Calculated properties

When aluminium orthophosphate (I$\bar{4}$, No. 82) (-1% biaxial strain in the (001) plane) is calculated with DFT-PBEsol (remark: without LO-TO splitting), the top optical phonon is 1086 cm⁻¹.
When SnSi7 (P-43m) (+1% biaxial strain in the (001) plane, other dimensions held) is calculated with GFN1-xTB (tight binding) (remark: without LO-TO splitting), the top optical phonon is 423 cm⁻¹.
When unstrained SiO2 (rutile (stishovite), P42/mnm) is measured, the highest zone-centre phonon is 967 cm⁻¹ (Raman scattering). We ran DFT-PBE on β-cristobalite silicon(IV) oxide (I$\bar{4}$2d, No. 122) (-0.5% biaxial strain in the (001) plane) (remark: without LO-TO splitting) and found that its top optical phonon is 1099 cm⁻¹.
We ran revPBE+D3(BJ) on Li$_{3}$Pb (Fm$\bar{3}$m, No. 225) (on the lattice of Li3Ge) (remark: without LO-TO splitting) and found that its top optical phonon is 487 cm⁻¹.
We ran AM05 on alpha-cobalt metal (P6$_{3}$/mmc, No. 194) (at 20 GPa) (remark: without LO-TO splitting) and found that its top optical phonon is 336 cm⁻¹.
When nickel disilicide (Fm$\bar{3}$m, No. 225) (+2.4% uniaxial strain along [001]) is calculated with GFN1-xTB (tight binding) (remark: without LO-TO splitting), the top optical phonon is 202 cm⁻¹.
We ran MACE-MPA-0+D3(BJ) (machine-learned potential) on Ga$_{3}$Mg$_{2}$O$_{8}$Sc (Cm, No. 8) (remark: without LO-TO splitting) and found that its top optical phonon is 681 cm⁻¹.
When ZrAlB4 (Pmmm) (+1% biaxial strain in the (001) plane) is calculated with PET-MAD-S 1.6 (machine-learned potential) (remark: without LO-TO splitting), the top optical phonon is 877 cm⁻¹.
When half-Heusler BiMgNi (at 2 GPa) is calculated with DFT (LDA) (remark: without LO-TO splitting), the top optical phonon is 245 cm⁻¹.
When gamma-zirconium monohydride (P4$_{2}$/mmc, No. 131) (at 12 GPa) is calculated with DFT (LDA) (remark: without LO-TO splitting), the top optical phonon is 1524 cm⁻¹.
We ran DFT-r2SCAN on cubic perovskite caesium lead bromide (remark: without LO-TO splitting) and found that its top optical phonon is 86 cm⁻¹.
In the lab, unstrained GaP (zinc blende, F-43m) shows a highest zone-centre phonon of 367 cm⁻¹ (Raman spectroscopy). When wurtzite GaP (P63mc) (+5.4% shear strain between [0001] and [11-20]) is calculated with DFT-PBEsol (remark: without LO-TO splitting), the top optical phonon is 365 cm⁻¹.